Calculated properties

compound & space group & case & theory & remark & result & measured \\
\hline
AgHg2GaTe4 & I-42m & - & DFT-PBEsol & - & frequency of the lowest Γ-point optical mode (negative values denote imaginary frequencies) 24.83 cm⁻¹; lattice thermal conductivity perpendicular to the c axis at 300 K 1.362 W m-1 K-1; isotopically pure lattice thermal conductivity κ_pure at 300 K, averaged over x, y and z 1.274 W m-1 K-1 & - \\
Ba2CdAl2O6 & C2/m & - & DFT-PBEsol & - & frequency of the lowest Γ-point optical mode (negative values denote imaginary frequencies) -48.28 cm⁻¹; average high-frequency dielectric constant 4.109; long-wavelength refractive index n_∞ averaged over polarisation directions 2.027 & - \\
C2Si3 & Cm & - & DFT-r2SCAN & - & frequency of the lowest Γ-point optical mode (negative values denote imaginary frequencies) 113.6 cm⁻¹ & - \\
CaScCu2Si2 & P-3m1 & lattice fixed to that of CaScCu2Ge2 & DFT-HSE06 & - & frequency of the lowest Γ-point optical mode (negative values denote imaginary frequencies) 92.76 cm⁻¹ & - \\
AlB2-type zirconium diboride & - & biaxially strained by +1% in the (10-10) plane, cell otherwise fixed & DFT-PBEsol & - & frequency of the lowest Γ-point optical mode (negative values denote imaginary frequencies) 443.6 cm⁻¹ & - \\
Ba2MgCd3Ge4 & C222 & -1% (001) biaxial strain & DFT-r2SCAN & - & frequency of the lowest Γ-point optical mode (negative values denote imaginary frequencies) 40.07 cm⁻¹ & - \\
TiIr4Al5 & P4/mmm & - & DFT-PBEsol & - & frequency of the lowest Γ-point optical mode (negative values denote imaginary frequencies) 62.09 cm⁻¹ & - \\
Mg3SnO & Pm-3m & - & WC & - & frequency of the lowest Γ-point optical mode (negative values denote imaginary frequencies) 154.0 cm⁻¹ & - \\
CrB-type yttrium monosilicide & - & biaxially strained by +3% in the (100) plane, cell otherwise fixed & DFT-r2SCAN & - & frequency of the lowest Γ-point optical mode (negative values denote imaginary frequencies) 142.8 cm⁻¹ & - \\
ZrPtCu2 & P4/mmm & - & BLYP & - & frequency of the lowest Γ-point optical mode (negative values denote imaginary frequencies) 40.80 cm⁻¹ & - \\
Ta3Mn2Fe & P4/mmm & lattice fixed to that of V3Mn2Fe & MACE-MPA-0 (machine-learned potential) & - & frequency of the lowest Γ-point optical mode (negative values denote imaginary frequencies) 100.5 cm⁻¹ & - \\
Cu2HgPbS4 & I-42m & +1% (001) biaxial strain & PET-OMat-S (machine-learned potential) & - & frequency of the lowest Γ-point optical mode (negative values denote imaginary frequencies) 49.57 cm⁻¹ & - \\
NaHg2GaS4 & I-42m & - & DFT-r2SCAN & - & frequency of the lowest Γ-point optical mode (negative values denote imaginary frequencies) 16.18 cm⁻¹ & - \\
ZrNi2Ag3 & P6/mmm & - & PET-OMat-S (machine-learned potential) & - & frequency of the lowest Γ-point optical mode (negative values denote imaginary frequencies) -68.53 cm⁻¹ & - \\
AlZn3 & R-3m & +3% biaxial strain in the (0001) plane, other dimensions held & DFT-PBEsol & - & frequency of the lowest Γ-point optical mode (negative values denote imaginary frequencies) 84.13 cm⁻¹ & - \\
MgO (magnesia) & - & +1.5% shear deformation between [001] and [110] & DFT (LDA) & - & frequency of the lowest Γ-point optical mode (negative values denote imaginary frequencies) 413.9 cm⁻¹; average high-frequency dielectric constant 3.098; long-wavelength refractive index n_∞ averaged over polarisation directions 1.760 & unstrained MgO (NaCl type, Fm-3m): electronic permittivity = 2.95 (infrared reflectivity oscillator fit); unstrained MgO (periclase, Fm-3m): refractive index = 1.737 (single crystal, at 589 nm, synthetic) \\
ZrTi3B4 & Pmm2 & - & PET-OMat-S (machine-learned potential) & - & frequency of the lowest Γ-point optical mode (negative values denote imaginary frequencies) 154.0 cm⁻¹ & - \\
BaMgAsF & P4/nmm & lattice fixed to that of BaMgPF & DFT-r2SCAN & - & frequency of the lowest Γ-point optical mode (negative values denote imaginary frequencies) 76.77 cm⁻¹; average high-frequency dielectric constant 5.487; long-wavelength refractive index n_∞ averaged over polarisation directions 2.342 & - \\
TiCoGe & P-62m & biaxially strained by +3.6% in the (0001) plane, cell otherwise fixed & PET-OMat-S (machine-learned potential) & - & frequency of the lowest Γ-point optical mode (negative values denote imaginary frequencies) -33.31 cm⁻¹ & - \\
CsCuSe & Cmcm & +2.4% strain applied along the [100] axis & PBE0+SOC & - & frequency of the lowest Γ-point optical mode (negative values denote imaginary frequencies) 21.84 cm⁻¹ & - \\
W5Ti3 & Pm & - & DFT-PBEsol & - & frequency of the lowest Γ-point optical mode (negative values denote imaginary frequencies) 78.26 cm⁻¹; electron-phonon mass enhancement parameter λ 0.659; electron mean free path λ (300 K) 1.703 nm & - \\
In4P3Sb & R3m & on the lattice of In4As3Sb & DFT-PBEsol & - & frequency of the lowest Γ-point optical mode (negative values denote imaginary frequencies) 34.70 cm⁻¹ & - \\
Y2O2BrI & P4mm & - & MACE-MPA-0+D3(BJ) (machine-learned potential) & doubtful: it relaxed to a cell whose proportions differ from the given one's by over 8% & frequency of the lowest Γ-point optical mode (negative values denote imaginary frequencies) 71.76 cm⁻¹ & - \\
BaO (barium monoxide) & P6_3/m & - & DFT-r2SCAN & - & frequency of the lowest Γ-point optical mode (negative values denote imaginary frequencies) 37.17 cm⁻¹; average κ_L at 300 K 2.616 W m-1 K-1; lattice thermal conductivity perpendicular to the c axis at 300 K 1.638 W m-1 K-1; κ_ph ∥ c at 300 K 4.572 W m-1 K-1; isotopically pure lattice thermal conductivity κ_pure at 300 K, averaged over x, y and z 2.622 W m-1 K-1 & BaO (Fm-3m): thermal conductivity = 3 W/(m K) (300 K, experimental value quoted from Landolt-Börnstein), thermal conductivity = 3 W/(m K) (ceramic, 298 K) \\